DFT results

Compound; Space group; Case; Theory; Calculated widest band gap in the vicinity of the Fermi level [eV]; Calculated electronic gap between occupied and empty levels [eV]; measured
rhombohedral MnB2MoO6; R-3; point defect Cr_Mo, sublattice concentration 1/4; DFT (PBEsol); 0.233; 0.000; -
hexagonal gallium(II) selenide; P-6m2; neutral point defect V_Ga (site 2 of 2), 32-site supercell; PBE+D3(BJ); 0.354; 0.000; undoped GaSe (P-6m2): band gap 2.03 eV (300 K, quoted from Bube 1960)